Simulation summary

anisotropic Eliashberg theory in r²SCAN predicts that ReB2-type RuB2 (spin-orbit: if heavy) has a superconducting transition temperature from anisotropic Eliashberg theory in r2SCAN, including any correction for spin-orbit coupling of 7.8 K.
hybrid DFT (HSE06) predicts that orthorhombic RuOsAl4 (space group F222) has a net magnetization of 0.00 Bohr magnetons per atom.
Meep, on PBEsol gives orthorhombic Hf2TiPt2AuZn3 (space group Cmcm) (gap: HSE06) a reticle-induced offset in best focus between two pitches of 7.4 nm and an image contrast of the mask's dense lines of 94.0 %.
DFT (r2SCAN) gives the (1 1 0) tetragonal AuHg2 surface (space group I4/mcm) (remark: perhaps lowered by a distortion) a surface energy γ of 0.39 J/m2.
DFT (r2SCAN) gives LaCuOS (space group P4/nmm) a net magnetization of 0.00 Bohr magnetons per atom.
DFT (r2SCAN) predicts that tetragonal V3B4 (space group P-4m2) has a ρ(300 K) for 8 nm × 8 nm wire from r2SCAN of 24.5 μΩ cm.
Meep, on r²SCAN+rVV10 with the gap of HSE06 gives triclinic MgCd3Sb2As6 (space group P1) an extinction ratio of the wire grid at 365 nm of 46.7 dB and a WGP transmittance at 365 nm of 61 %.
DFT (r2SCAN) predicts that the (10-14) surface of Mg2SnTa2O9 (space group R-3c) has a surface energy γ of 1.07 J/m2.
DFT (r2SCAN) predicts that triclinic MgNb4O10 (space group P1) has a D_calc of 5.21 g/cc, a decomposition energy (negative if stable) of 73 meV atom⁻¹ and an E_coh per atom of 6.54 eV/atom.
DFT (r2SCAN) gives tetragonal ScHfN2 (space group P4/mmm) (spin polarization neglected) a formation energy per atom of -2.08 eV/atom.
Measurements on LaNiO3 (R-3c) find a bulk modulus of 188 GPa (powder, room-temperature measurement). DFT (r2SCAN) gives rhombohedral perovskite LaNiO3 a bulk elastic modulus of 187 GPa.
hybrid DFT (HSE06) gives Sb2TeS2 (space group Pnma) a theoretical lowest direct bandgap of 1.84 eV.
Experimentally, Li2BeF4 (rhombohedral, R-3) has a size of the birefringence of 0.006 and a refractive index of 1.3. r²SCAN, of the electrons alone, at long wavelengths gives orthorhombic Li2BeF4 (space group Cmcm) a refractive index anisotropy (Δn) of 0.003 and a real part of the refractive index of 1.386.
DFT (r2SCAN) gives monoclinic CaMo5O8 (space group P2_1/c) a formation energy per atom of -2.14 eV/atom.
r²SCAN, from the optical spectrum predicts that rhombohedral ScTiN2 (space group R-3m) (wavelength: 633, thickness: 10) has a ħω_p (Drude) of 5.74 eV.
r²SCAN's bands fitted to HSE06's (with spin-orbit coupling) predicts that tetragonal Ag2CdSnTe4 (space group I-4) (temperature: 300, bands: hse06, carriers: holes, doping: 19) has an electronic band gap used (HSE06 hybrid functional, spin-orbit effects included) of 0.54 eV.
r²SCAN with the coupling to phonons gives HoPt7Ge2 (space group I4/mmm) a linear specific heat coefficient at the r2SCAN level of 7.40 mJ/(mol K²).
strained cells' levels (r²SCAN, without spin-orbit coupling) gives tetragonal Cu2InBSe4 (space group I-4) a valence-band deformation potential of 1.6 eV.
DFT (r2SCAN) gives the (0 0 1) orthorhombic TlAgS surface (space group Pbca) a surface energy γ of 0.20 J/m2.
DFT (r2SCAN) predicts that LiSc3O (space group Pm-3m) has a bulk elastic modulus of 79 GPa.
DFT (r2SCAN) gives trigonal Li5Ga2Al2 (space group P-3m1) (spin-orbit: if heavy) a ρ_ph(300 K) along the best-conducting direction (r2SCAN, SOC-corrected where applicable) of 10.85 μΩ cm, a r2SCAN electrical resistivity anisotropy ratio (max/min, including any SOC correction) of 1.11, a Ziman resistivity ρ_e-ph at T = 77 K (r²SCAN plus SOC correction, if any) of 1.43 μΩ cm, a temperature coefficient of the phonon-limited resistivity at 300 K (r2SCAN, with any spin-orbit correction) of 0.391 % per K, a τ_Drude (300 K, r2SCAN, SOC-corrected where applicable) of 18.9 fs and an unscreened free-carrier plasma energy (r2SCAN meta-GGA, any SOC correction included) of 4.71 eV.
DFT (r2SCAN) predicts that triclinic GaSiP2ON5 (space group P1) has an average volume per atom of 11.8 Å³/atom.
DFT (r2SCAN) gives (NH4)2PbBiTe2F3 (space group R3m) an average volume per atom of 15.7 Å³/atom.
r²SCANh predicts that trigonal CrTiNbO6 (space group P312) has a largest local moment of 2.38 μB, a saturation magnetization of 0.00 T and an energy change from FM to the most stable non-FM ordering of -2 meV per magnetic atom.